Simulation summary

compound, symmetry, method, remark, result, lab value
Heusler SnCuRh2, -, r²SCAN, -, formation energy -0.36 eV/atom, -
Fe2O2(SO4), R3m, r2SCAN+U, -, theoretical least direct gap 2.25 eV, -
ZnPrLiSb2, P2_1/m, r2SCAN+rVV10, 4f moments left out, magnetic moment 0.00 μB/atom, -
Zr2Ni3Ge, P63/mmc, r²SCAN, -, magnetic moment 0.00 μB/atom, -
ScPd2, Immm, r²SCAN, -, shear modulus 36 GPa; Young's modulus 100 GPa, -
Sn3Sc2Gd3, P6_3/mcm, r²SCAN, -, magnetic moment 2.99 μB/atom, -
LiCo2BS4, Pmn21, r²SCAN, -, density 3.29 g/cm³; energy above competing phases 8 meV/atom; cohesive energy 4.34 eV/atom, -
Cs2LiFeC6N6, Fm-3m, r²SCAN, -, volume 18.2 Å³/atom, volume 18.46 Å³/atom (diffraction)
Sc3AlB4O12, R32, PBE, -, theoretical band gap 3.86 eV, -
U4CeN5, R-3m, r²SCAN, the crystal is unstable, energy given off in reacting with ice 3.28 eV per molecule, -
CuBiP2Se6, R-3, r2SCAN+rVV10, -, mass that the first step gives off as Se 4.9 %, -
CrLiF4, P2/c, PBE, -, density 3.35 g/cm³; energy above competing phases 16 meV/atom, -
BaAg2As2, I4/mmm, HSE06, -, magnetic moment 0.00 μB/atom, -
Ti2Mg3O7, C2/m, HSEsol, -, volume 10.2 Å³/atom, -
rock-salt NaCl, Fm-3m, r2SCAN+rVV10, -, density 2.25 g/cm³; energy above competing phases -508 meV/atom; cohesive energy 3.37 eV/atom, "density 2.2 g/cm³ (halite), cohesive energy 153 kcal/mol (six-coordinate structure)"
OsFeCl6, R-3, r2SCAN+U, -, energy above competing phases 71 meV/atom, -
PuBa2NaO6, P2_1/c, r²SCAN, -, density 6.74 g/cm³; energy above competing phases -81 meV/atom; cohesive energy 5.34 eV/atom, -
manganese(II) metasilicate, C222_1, r2SCAN+U, -, largest atomic moment 4.06 μB; magnetisation 0.00 T; lead of parallel spins over the best other order -40.8 meV per magnetic atom, -
CaAlSiH, P3m1, r2SCAN+rVV10, -, density 2.31 g/cm³; energy above competing phases 4 meV/atom; cohesive energy 3.76 eV/atom, -
Al2PtSrSi, I4mm, PBE, -, volume 19.9 Å³/atom, -
MgYbSi, P-62m, r²SCAN, -, volume 21.6 Å³/atom, -
ordered SmMg1.5Cd0.5, R-3m, r²SCAN, -, volume 25.6 Å³/atom, -
Gd2Li2KAs3, R-3m, r²SCAN, -, volume 23.7 Å³/atom, -
V2KO4, C2/m, PBE, -, volume 13.5 Å³/atom, -
SnTl2O2F2, I4/mmm, r²SCAN, -, formation energy -1.80 eV/atom, -
PtPdFe, Imm2, PBE, -, largest atomic moment 3.13 μB; magnetisation 0.97 T; size of the spin polarisation at Fermi level 40 %; lead of parallel spins over the best other order 51 meV per magnetic atom, -
GdBaRbH6, P-3, r²SCAN, -, density 3.98 g/cm³; energy above competing phases 154 meV/atom; cohesive energy 2.73 eV/atom, -
Cr2Ni4K3F18, C2, r2SCAN+U+rVV10, the magnetic order is undecided, largest atomic moment 2.41 μB; magnetisation 0.27 T; lead of parallel spins over the best other order -2 meV per magnetic atom, -
WTaHfNaO8, I-4, r²SCAN, -, electronic permittivity by r2SCAN 4.38, -
ordered Ga0.5Al1.5O3, R3, HSE06, -, theoretical band gap 6.84 eV, "Ga0.5Al1.5O3 (alloy, R-3c): band gap 7.88 eV (film, XPS energy-loss onset)"
CaLa3C, R-3m, r2SCAN+rVV10, -, volume 31.7 Å³/atom, -
ZrCa2Br6, P2_1/m, r2SCAN+rVV10, -, formation energy -1.98 eV/atom, -